First-principles data

Compound  Symmetry  Theory  Volume [Å³/atom]  measured
ScLa4Mg3  P4/mmm  r2SCAN+D3(BJ)-ATM  30.8  -
ScAu2Zn  Fm-3m  r2SCAN+D3(BJ)-ATM  17.2  -
Ru2La2GeSi  P4mm  HSE06 hybrid DFT  21.8  -
W2Mo4RuIr  Pmmm  r2SCAN meta-GGA  15.3  -
WLiNa2O3F3  R3  r2SCANh  12.2  -
PdAs2  Pa-3  GAM  19.9  volume = 17.87 Å³/atom (diffraction)
Au2TlKI4  I222  WC  34.6  -
Ag4Rh3  I4/mmm  DFT (PBEsol)  15.3  -
PdCoAs6  C2/m  DFT (PBEsol)  18.4  -
ZrSc2N3  P-3m1  DFT (PBEsol)  11.3  -
Sb5As3Se12  Pm  r2SCAN+D3(BJ)  26.7  -
Mg2STe  I-42d  PET-OMAD-S (machine-learned potential)  27.4  -